Computed values

[r²SCAN] Th(SO4)(TeO3) (space group P21/c): cell volume per atom = 15 Å^3/atom; vs measured: volume = 14.48 Å³/atom (293 K, diffraction)
[PBE] alpha-Sr3(PO4)2 (space group R-3m): cell volume per atom = 13 Å^3/atom; vs measured: volume = 12.76 Å³/atom (300 K, diffraction)
[r2SCAN+rVV10] Ge2RuI6 (space group P2/m): cell volume per atom = 35 Å^3/atom
[PBE] EuCr2SiB5 (space group Imm2): cell volume per atom = 10 Å^3/atom
[r²SCAN] K2Ag4Se3 (space group C2/m): cell volume per atom = 25 Å^3/atom; vs measured: volume = 24.69 Å³/atom (diffraction)
[r2SCAN+D4] CN4S3 (space group P1): cell volume per atom = 18 Å^3/atom
[r²SCAN] Sn (space group Cmce), non-spin-polarized: cell volume per atom = 35 Å^3/atom; vs measured: Sn (I41/amd): volume = 27.05 Å³/atom (diffraction)
[PBE] Y2ScB5 (space group Cmcm): cell volume per atom = 13 Å^3/atom
[rev-vdW-DF2] ErSI (space group Pmmn): cell volume per atom = 33 Å^3/atom
[PBEsol] TlFe2S2 (space group I4/mmm): cell volume per atom = 17 Å^3/atom
[r2SCAN+U] LiFe3O6 (space group P-31m): cell volume per atom = 11 Å^3/atom
[r²SCAN] CuCN (space group R3m): cell volume per atom = 12 Å^3/atom
[r²SCAN] LiLaMnTe3 (space group P6322): cell volume per atom = 30 Å^3/atom
[r²SCAN] Mn2Co4GeSi (space group R-3m): cell volume per atom = 11 Å^3/atom
[r²SCAN] TiCu2H (space group P4/nmm): cell volume per atom = 11 Å^3/atom
[r²SCAN] NaGe2N3 (space group C2/c): cell volume per atom = 12 Å^3/atom